* Zn3Te2S (space group P21), (20-1) facet: DFT-r2SCAN surface energy σ 0.28 J m-2
* BaSiO3 (space group R-3m): Boltzmann equation in r2SCAN fractional contribution of intermode tunnelling to κph at T = 300 K from the phonon Boltzmann equation in r2SCAN 15.12 %, κL anisotropy (max/min) at 300 K from the r²SCAN phonon BTE 1.76, 300 K lattice thermal conductivity (LTC) in the lowest-κ direction from r2SCAN Boltzmann transport calculations 3.33 W/(m·K), mean fractional phonon linewidth at T = 300 K from r²SCAN Boltzmann transport calculations 5.30 %, BTE-calculated mean phonon thermal conductivity κph at 300 K using the r²SCAN functional 4.18 W/(m·K), isotropically averaged lattice contribution to the thermal conductivity for a crystallite size of 20 nm at 300 K (DFT, r2SCAN) 2.3 W/(m·K)
* Li6Pd2H7 (space group Fm-3m): DFT-PBEsol density ρ 3.55 g/cc, energy relative to competing phases 45 meV per atom, electronic density of states at the Fermi level N(EF) 0.10 per eV per atom
* CaZn2Ti2Ta2O12 (space group P-1): DFT-HSE06 magnetization M 0.00 Bohr magnetons per atom
* KNa4LiAlAs3 (space group P-1): DFT-r2SCAN cell volume per atom 23.5 A^3/atom
* (H3O)NO3 (space group R3): r2SCAN+rVV10 density ρ 1.92 g/cc, energy relative to competing phases 9 meV per atom, atomization energy per atom 3.63 eV/atom; vs lab value: (H3O)NO3 (solid, Pna21): density = 1.764 g/cm³ (194 K)
* Cs2InGaTe4 (space group Cc): r2SCAN+rVV10 density ρ 4.87 g/cc, energy relative to competing phases 3 meV per atom, atomization energy per atom 3.06 eV/atom
* Ca2Mg2AlON3 (space group P3m1), temperature: 300, grain: 20: Boltzmann equation in PET-MAD, on a structure that the potential relaxed and DFT didn't MLIP-BTE fraction of phonon thermal conductivity arising from intermode tunneling at 300 K 4.68 %, four-phonon scattering rate normalized to the total rate for heat-carrying phonons at 300 K (BTE with MLP force constants) 6.3 %, phonon mean-free-path at a normalised accumulated thermal conductivity of 0.5 at 300 K (Peierls–Boltzmann equation, ML interatomic potential) 20.0 nm, aa component of the lattice thermal conductivity tensor at 300 K (phonon Boltzmann equation, ML interatomic potential) 9.69 W/(m·K), κph,b (300 K, MLIP + BTE) 9.69 W/(m·K), c-axis κ_lat at 300 K from Boltzmann transport with a machine-learned force field 8.45 W/(m·K)
* CsTaS3 (space group P63/mmc), (11-22) facet: r2SCAN+rVV10 (remark: perhaps lowered by a distortion) surface energy σ 0.26 J m-2
* BaGe4O9 (space group P321): DFT-HSE06 cell volume per atom 13.3 A^3/atom; vs lab value: BaGe4O9 (P3): volume = 13.17 Å³/atom (diffraction)
* La3BeTiS7 (space group P63): DFT-r2SCAN (remark: the magnetic order is undecided) maximum on-site magnetic moment 0.44 μB, saturation magnetization 0.00 T
* Bi2Ti3O9 (space group P21/m): r2SCANh cell volume per atom 12.1 A^3/atom
* corundum-type Mg4Ta2O9: DFT-r2SCAN lattice thermal conductivity κa at 300 K from r2SCAN BTE calculations 7.52 W/(m·K), component of the lattice thermal conductivity tensor along b at 300 K (DFT-r2SCAN, BTE) 7.52 W/(m·K), r2SCAN BTE lattice thermal conductivity along c at 300 K 8.43 W/(m·K), phonon mean free path at 50% cumulative lattice thermal conductivity at 300 K (BTE, r2SCAN) 68.7 nm, lattice contribution to the thermal conductivity at 300 K (directional average, single isotope per element, r2SCAN + BTE) 7.90 W/(m·K), Γ_4ph/Γ_total of heat-carrying phonons at 300 K (r2SCAN, BTE) 3.9 %
* LiPd2Ga (space group P63/mmc): DFT-r2SCAN r2SCAN plasma frequency 6.60 eV, 300 K resistivity of 8-nm-wide square nanowires calculated with the r²SCAN functional 15.8 micro-ohm cm, phonon-limited resistivity at 77 K from the Ziman formula (r2SCAN) 1.62 micro-ohm cm, τ_Drude (300 K, r2SCAN) 13.2 fs, temperature coefficient of the phonon-limited resistivity at 300 K in r2SCAN 0.354 % per K, ρ_max/ρ_min over crystal directions in r2SCAN 1.85
* W2N (space group P63/mmc): DFT-r2SCAN calculated VBM–CBM gap 0.00 eV
* Bi7Pt10O24 (space group P1): a learned potential, on a structure that the potential relaxed and DFT didn't MLIP formation energy (MLIP-relaxed structure, no DFT relaxation) -0.792 eV/atom, MLP-predicted formation energy with respect to competing phases for a structure relaxed by the MLP only, without DFT 61 meV per atom
* MgSc3CrZr3N8 (space group P2/m): DFT-r2SCAN (remark: the magnetic order is undecided) maximum on-site magnetic moment 2.29 μB, saturation magnetization 0.00 T, unsigned degree of spin polarisation at EF 0.00 %, ferromagnetic stabilization energy relative to the lowest competing magnetic order -1 meV per magnetic atom
* BaMg4Cd2 (space group P42/mnm): DFT-r2SCAN width of the photon-energy range with indefinite permittivity 0.00 eV, CIELAB chroma C*ab 1, CIE L* 89, color coordinate a* 1, b* value 1, smallest eigenvalue of the plasma frequency tensor 4.01 eV
* VRu3 (space group Pm-3m): DFT-PBEsol cell volume per atom 13.3 A^3/atom
* NdHf3S6 (space group I41/amd): r2SCAN+rVV10 spectral width of the transparent region above the lowest plasmon frequency 0.00 eV, width of the photon-energy range with indefinite permittivity 0.00 eV, CIELAB chroma C*ab 27, CIE L* 41, color coordinate a* 4, b* value -27
* KFe2Te2 (space group Cmmm): DFT-r2SCAN density ρ 5.12 g/cc, energy relative to competing phases 45 meV per atom, atomization energy per atom 3.40 eV/atom
* RaTaNbSe4 (space group Pbcm): strained cells' levels (r2SCAN, without spin-orbit coupling) valence-band deformation potential 2.2 eV
* Sr5Ca4MgTe10 (space group P2/m): DFT-r2SCAN cell volume per atom 35.2 A^3/atom
* Mo2Si2O7 (space group C2/m), temperature: 300: r2SCAN+U Γ_4ph/Γ_total of heat-carrying phonons at 300 K (r2SCAN+U, BTE) 17.0 %, MFP above which phonons contribute half of κL at 300 K from the Boltzmann transport equation with r²SCAN+U 89.6 nm